Simulation summary

compound	space group	case	method	remark	result	experiment
Bi2Sb2Se3Te3	Cm	+3% biaxial strain in the (001) plane, other dimensions held	PBE+D3(BJ)	-	mean nearest-neighbor separation 2.938 Å; minimum first-shell coordination distance d_min of Bi 2.905 Å; distance from bismuth to the furthest atom in its first coordination sphere 3.228 Å	-
Hf3TaS3Se5	-	nanosheet, isotropic in-plane strain of +2%	LDA	-	mean density of states in a window of roughly ±0.2 eV centred on E_F 0.311 states/eV per atom; strain energy 7.981 meV per atom; mean in-plane stress (σ_xx + σ_yy)/2 (negative in compression) 1.806 N/m	-
Sn2GeSiO8	C2/m	-	LAK	-	harmonic mean of the directional hole effective masses 1.443 m_0	-
Ag2InGaSe4	Ama2	-	PBE+D3(BJ)	doubtful: it includes the strain energy of another functional's geometry	E_form -0.30 eV per atom	-
Zn2SiO4-II	-	(001) plane strained biaxially by -0.75%	r2SCAN	-	computed energy gap 3.42 eV	unstrained Zn2SiO4 (willemite, R-3): band gap 5.4 eV
Mg2YNbO6	Cc	-	PBE	-	computed E_g (direct) 3.596 eV	-
2H-Si	-	(0001) plane strained biaxially by +1.2%	spline MEAM (force field)	without LO-TO splitting	highest Γ-point phonon frequency 498 cm⁻¹	unstrained Si (4-layer polytype, P63/mmc): highest zone-centre phonon 516 cm⁻¹ (powder, Raman at room temperature)
Mn2Au	Cmcm	-	WC	doubtful: it includes the strain energy of another functional's geometry	E_form 0.13 eV per atom	-